1. HfZr₃N₄ in #65: DFT (r2SCAN) distance from zirconium to the furthest atom in its first coordination sphere 2.328 Å
2. ScGaO₃ in #155, constrained to the InGaO₃ lattice: DFT (r2SCAN) calculated E_gap 3.71 eV
3. rock-salt GeSe, at p = 2 GPa: DFT (r2SCAN) volume per atom 21.5 Å³ per atom; vs measured: GeSe (Pnma) at ambient pressure: volume 22.91 Å³/atom (diffraction)
4. YScAl₂O₆ in #164: DFT (PBE) volume per atom 11.3 Å³ per atom
5. AgBiO3 in R-3: SevenNet-l3i5 (machine-learned potential) ΔEf -0.59 eV per atom
6. Zr₄S₅Se₃, 2D sheet, biaxial in-plane strain ε = +0.8%: DFT (PBEsol) hole effective mass mh* harmonically averaged over directions 0.214 m₀, elastic strain energy 1.265 meV/atom, avg. in-plane σ2D (tension > 0) 0.687 N/m
7. GaVS₄ in #65: MACE-MPA-0 (machine-learned potential) volume per atom 19.0 Å³ per atom
8. anhydrite II (CaSO₄), -3% isotropic strain within the (010) plane: DFT (PBEsol) static εr 7.0; vs measured: unstrained CaSO4 (anhydrite, Cmcm): static permittivity 6.5
9. Ni₂GeSi in #25, under uniaxial strain of +3% in the [100] direction: DFT (PBEsol) distance from germanium to the furthest atom in its first coordination sphere 2.771 Å, mean lateral strain ε_lat -1.340 %
10. GaAl₂N₃ in #8, Cm ordered phase, 44% dissimilar pairs: DFT (PBE) ΔEf -1.09 eV per atom
11. CaPd₂ in #227, constrained to the BaPd₂ lattice: DFT (PBE) DOS within ~0.2 eV of EF 0.584 states/eV per atom
12. MoNbS₄, 2D sheet, constrained to the MoVS₄ lattice: PW91 DOS within ~0.2 eV of EF 0.609 states/eV per atom
13. Ta₃Ag in #221: PET-OMat-S (machine-learned potential) (remark: without LO-TO splitting) maximum zone-center phonon frequency (no LO-TO splitting) 177 cm^-1
14. K3Na2Cl5 in Immm: DFT (PBEsol) unit-cell edge length a 4.166 Å, unit cell dimension b 6.053 Å, unit-cell parameter c 21.26 Å, crystallographic density Dx 2.109 g/cm³, mean NN distance 2.898 Å, minimum first-shell distance around Cl 2.780 Å
15. TiCoNi₂ in #38: DFT (PBE) ΔEf -0.39 eV per atom
16. Fe₃Co₃Pd₂Ni₄ in #8, under uniaxial strain of +2.4% in the [100] direction: DFT (PBEsol) DOS within ~0.4 eV of EF 1.131 states/eV per atom, spin polarisation of the electronic states near the Fermi level -58.67 %, maximum atom-resolved spin moment 2.593 μB, elastic strain energy 4.388 meV/atom, uniaxial stress (+ tensile, − compressive) 5.155 GPa
17. Sc₃In₂AlN₆ in #12, (001) in-plane biaxial strain of -2.4%, no out-of-plane cell relaxation: MACE-MPA-0+D3(BJ) (machine-learned potential) elastic strain energy 21.38 meV/atom, mean in-plane stress (negative in compression) -13.63 GPa
18. NiCuAl in #156: PET-OMat-S (machine-learned potential) (remark: without LO-TO splitting) maximum zone-center phonon frequency (no LO-TO splitting) 337 cm^-1
19. ZnCd₃S₄ in #8, under uniaxial strain of +2% in the [001] direction: PBE+D3(BJ) elastic strain energy 1.538 meV/atom, uniaxial stress (+ tensile, − compressive) 1.023 GPa
20. 2H-MoTe₂, +2% isotropic strain within the (0001) plane: rev-vdW-DF2 elastic strain energy 8.897 meV/atom, mean in-plane stress (negative in compression) 2.809 GPa
21. In₂GaAlO₆ in #187: HSE06@PBE calculated minimum direct band gap 3.808 eV
22. rock-salt MgS, (001) in-plane biaxial strain of +2%, no out-of-plane cell relaxation: GW (G₀W₀@PBEsol) calculated minimum direct band gap 4.824 eV
23. MoHg6 in Fm-3m: DFT (PBEsol) volume per atom 21.7 Å³ per atom
24. PbCdH4 in P4/mmm, at 4 GPa: DFT (PBE) unit-cell edge length a 3.680 Å, unit-cell parameter c 5.274 Å, crystallographic density Dx 7.526 g/cm³, mean NN distance 2.228 Å, minimum first-shell distance around H 2.210 Å, distance from hydrogen to the furthest atom in its first coordination sphere 2.824 Å